Simulation summary

PBE predicts that HfGe2SiO8 (P3) (+2.4% biaxial strain in the (0001) plane, other dimensions held) has an E(ε) − E(0) of 2.531 meV per atom and a half-trace of the in-plane stress tensor (compression negative) of 1.077 GPa.

PBEsol gives a 2D slab of CdSeMoO₆ (in-plane strain: +1.5%, biaxial) a CBM depth below vacuum of 5.13 eV.

PBEsol predicts that NaMg14Ta (P-6m2) has a formation enthalpy of 0.14 eV per atom.

revTPSS gives TiO₂ (titanium(IV) oxide) (P4₂/mnm) (at the lattice parameters of SnO₂) a computed minimum vertical band gap of 1.612 eV. When unstrained TiO2 (rutile, P42/mnm) is measured, the smallest direct gap is 3.2 eV.

EAM (force field) gives CuCo2Ni (P-6m2) a stiffness matrix element C44 of 53.91 GPa, a Poisson's ratio νH in the Hill approximation of 0.316, a polycrystalline P-wave velocity of 5.267 km s⁻¹, a polycrystalline transverse sound velocity of 2.730 km s⁻¹ and a Debye temperature from elastic constants of 405.8 K.

HSE06 predicts that 2H delafossite copper indium oxide has a computed VBM–CBM gap of 1.51 eV.

PBEsol gives a sheet of NiTa2S4 an E_vac − EF of 5.62 eV.

rev-vdW-DF2 gives NbSe₂ (niobium(IV) selenide) (P3̄m1) (at the lattice parameters of NbS₂) a density of states within about 0.2 eV of the Fermi energy of 0.513 states/eV per atom, a mean magnitude of the group velocity on the Fermi surface of 5.562 10⁵ m/s, a polycrystalline shear modulus in the Voigt-Reuss-Hill approximation of 58.57 GPa, an E_Hill of 146.7 GPa, a stiffness matrix element C11 of 203.5 GPa and a stiffness matrix element C12 of 54.13 GPa.

PBEsol gives LiMg7 (P-6m2) (+1% biaxial strain in the (0001) plane, other dimensions held) (remark: without LO-TO splitting) an ω_max(Γ) of 283 cm^-1.

LDA predicts that Mo2Se3Te (P3m1) (P3m1 order with 24% unlike pairs) has a computed VBM–CBM gap of 0.52 eV. When Mo2Se3Te (alloy, P63/mmc) is measured, the optical gap is 1.42 eV (1 layer, photoluminescence peak).

PBE predicts that NaNbO₃ (sodium metaniobate) (R3m) has a static dielectric constant ε0 of 53.4. In the lab, NaNbO3 (perovskite, Pbcm) shows a static permittivity of 350.

GFN1-xTB (tight binding) predicts that SiGe₇ (P3m1) (remark: doubtful: the gap is so narrow that the bands may be crossed or inverted) has a computed VBM–CBM gap of 0.10 eV.

CHGNet 0.3.0 (machine-learned potential) gives LiZnN (F-43m) (-0.8% biaxial strain in the (110) plane) (remark: without LO-TO splitting) an ω_max(Γ) of 393 cm^-1.

PBEsol gives LiRhCuBi (F-43m) a cell volume per atom of 15.8 Å³/atom.

rev-vdW-DF2 gives V2S2SeTe (P3m1) a density of states within about 0.2 eV of the Fermi energy of 0.545 states/eV per atom, a spin polarization around the Fermi energy of -25.85 % and a largest atomic spin magnetic moment of 0.737 Bohr magnetons.

revPBE+D3(BJ) predicts that In2GaAlS6 (P-6m2) (at 1 GPa) has a computed VBM–CBM gap of 0.44 eV.

GW (G0W0 from PBE) predicts that B2CS (P3m1) has a computed VBM–CBM gap of 2.34 eV.

Stillinger-Weber (force field) predicts that wurtzite cadmium(II) sulfide (-2.4% (0001) biaxial strain) has a cell volume per atom of 23.9 Å³/atom. In experiments on unstrained CdS (P63mc), the volume is 25.12 Å³/atom (diffraction).

PBEsol predicts that anti-Ruddlesden-Popper Ca₄Sb₂O (-0.8% (001) biaxial strain) has a mh* (harmonic average over directions) of 0.238 m_e, an E(ε) − E(0) of 1.327 meV per atom and a half-trace of the in-plane stress tensor (compression negative) of -1.004 GPa.

PBE predicts that TiGe₂O₆ (C222) has a wavenumber of the lowest-lying optical phonon at the Brillouin zone centre (negative if imaginary) of -75.33 cm^-1 and a mean clamped-ion dielectric constant of 2.973.

PBEsol gives Co₅CuSn₂ (Pmm2) a cell volume per atom of 12.6 Å³/atom.

HSE06@PBE gives KTlH₂O₂ (Amm2) (P = 6 GPa) a computed VBM–CBM gap of 2.87 eV.

PBE gives SrSnZr₂O₆ (Pmm2) a computed VBM–CBM gap of 3.03 eV.

PBE predicts that Li₈PbO₆ (octalithium plumbate) (R3̄) (uniaxially strained by -1.6% along [0001]) has an electron effective mass m* of 0.71 m_e.

PET-OMat-S (machine-learned potential) gives PdCo₇ (Fmmm) a formation enthalpy of 0.05 eV per atom.

PBEsol gives MgLu2TiO6 (P4/mmm) a cell volume per atom of 11.0 Å³/atom.

LDA predicts that GeSi₂N₄ (Pm) (+2.4% (001) biaxial strain) has an electron effective mass m* of 0.54 m_e.

rigid-ion Morse (force field) predicts that tetragonal perovskite barium titanium oxide (remark: doubtful) has a cell volume per atom of 12.8 Å³/atom. When it is measured, the volume is 12.81 Å³/atom (298 K, diffraction).

vdW-DF-cx predicts that RuFe (Pm3̄m) has a cell volume per atom of 12.6 Å³/atom.

PW91 gives CaAl₂HfO₆ (Imm2) a mh* (harmonic average over directions) of 1.171 m_e.

PBE gives MgSiN₂ (magnesium silicon nitride) (P3m1) (+1.5% (0001) biaxial strain) an out-of-plane strain normal to (0001) of -0.625 %.

revPBE predicts that CoNiO2 (R-3m) (-3.6% biaxial strain in the (0001) plane) has a density of states within about 0.2 eV of the Fermi energy of 0.483 states/eV per atom, a mean magnitude of the group velocity on the Fermi surface of 1.746 10⁵ m/s, a spin polarization around the Fermi energy of -99.81 % and a largest atomic spin magnetic moment of 2.360 Bohr magnetons.